At the HISS level, Nb2Ni4Al3Ge3 (I4/mmm, #139) shows a density of states within about 0.4 eV of the Fermi energy of 0.186 states/eV per atom. At the HSE06 level, LaYBiTe (Cm, #8) shows a calculated band-gap energy of 0.00 eV. At the HSE06 level, CaSrBiAsO6 (R3, #146) shows a formation energy per atom of -1.94 eV/atom. According to HSE06, MgHfN2 (R-3m, #166) (at 5 GPa) has a calculated minimum direct band gap of 3.488 eV. According to HSE06, CaGaAlS4 (Cmcm, #63) has a calculated band-gap energy of 2.80 eV. According to PET-OMat-S (machine-learned potential), Hf2ZnN (R-3m, #166) (+2.4% biaxial strain in the (0001) plane) has an average volume per atom of 16.1 Å3/atom. At the GW (G0W0 from LDA) level, CuBC4N4 (P-43m, #215) (-3% uniaxial strain along [001]) shows a calculated minimum direct band gap of 5.321 eV. At the r2SCAN level, MnGaGe (P4/nmm) (-2.4% biaxial strain in the (100) plane) (remark: without LO-TO splitting) shows a highest Γ-point phonon frequency of 274 cm-1. At the PET-OMat-S (machine-learned potential) level, Co2NiCdN (P4/mmm) (on the lattice of Co2NiZnN) shows a lowest optical phonon frequency at Γ (imaginary shown as negative) of 150.3 cm-1. According to HSE06, CsMgBeCl5 (P1, #1) (remark: without LO-TO splitting) has a highest Γ-point phonon frequency of 638 cm-1. According to r2SCAN, HfRhNiCu (Pmmm, #47) has a calculated band-gap energy of 0.00 eV. At the r2SCAN level, ordered In0.5Al0.5P0.25As0.75 (P-4m2, #115) (-1% biaxial strain in the (110) plane) shows an average volume per atom of 24.6 Å3/atom. According to r2SCAN, ordered Mg0.25Cd0.75Se (P-43m, #215) has a formation energy per atom of -0.93 eV/atom. At the PBEsol level, AlSiP (P3m1, #156) shows a calculated minimum direct band gap of 1.852 eV. At the GFN1-xTB (tight binding) level, In6As5N (P31m, #157) (-1% biaxial strain in the (10-10) plane) shows an average volume per atom of 25.3 Å3/atom. According to r2SCAN, ScIrGa2 (Cmcm, #63) (-3% uniaxial strain along [010]) (remark: without LO-TO splitting) has a highest Γ-point phonon frequency of 247 cm-1. According to MACE-MPA-0 (machine-learned potential), Rb2TlInBr4 (P2/m) has an average volume per atom of 40.7 Å3/atom. According to LDA, Ba2Ni2In (R-3m) has a density of states within about 0.2 eV of the Fermi energy of 0.983 states/eV per atom. At the PET-OMat-S (machine-learned potential) level, Pt8AgAu (P2/m, #10) shows a speed of sound (shear waves, polycrystal) of 1.523 km/s and a Debye temperature from elastic constants of 203.9 K. At the HSE06 level, In3AlAs2Sb2 (P3m1) (-1% uniaxial strain along [0001]) shows a calculated band-gap energy of 0.00 eV. At the r2SCAN level, HfP2 (P4/nmm, #129) shows a lowest optical phonon frequency at Γ (imaginary shown as negative) of 51.84 cm-1. According to LDA, NaAlS2 (I-42d) has an electron effective mass of 0.28 m0. At the r2SCAN level, KAgF2 (R-3m) (remark: without LO-TO splitting) shows a highest Γ-point phonon frequency of 473 cm-1. At the PET-OMAD-S (machine-learned potential) level, perovskite KTaO3 (+2% uniaxial strain along [111], other dimensions held) shows a strain-induced change in total energy of 4.855 meV per atom and a uniaxial stress (+ tensile, − compressive) of 6.080 GPa. According to HSE06, HfZr2Cu (P4/mmm) (+0.8% biaxial strain in the (001) plane) has a calculated band-gap energy of 0.00 eV. At the LDA level, Ag2CuAl (P2/m, #10) (remark: doubtful: it includes the strain energy of another functional's geometry) shows a formation energy per atom of -0.05 eV/atom. According to SevenNet-0+D3(BJ) (machine-learned potential), In2AlP2As (Cm, #8) (at 2 GPa) has an average volume per atom of 23.8 Å3/atom. At the BLYP level, hexagonal Na3P (P63/mmc) shows an average volume per atom of 24.4 Å3/atom. When it is measured, the volume is 23.32 Å³/atom (165 K, diffraction). According to PBEsol, cubic CaF2 (+3% biaxial strain in the (110) plane) has an average volume per atom of 13.7 Å3/atom. In the lab, unstrained CaF2 (Fm-3m) shows a volume of 13.58 Å³/atom (diffraction). According to r2SCAN, NbW3 (Immm, #71) (at 8 GPa) (remark: without LO-TO splitting) has a highest Γ-point phonon frequency of 276 cm-1. At the PBEsol level, YRhAl5 (P4/mmm, #123) shows a compression modulus of 101 GPa. According to HSE06, ScCu2Ga (P4/mmm, #123) (remark: without LO-TO splitting) has a highest Γ-point phonon frequency of 229 cm-1.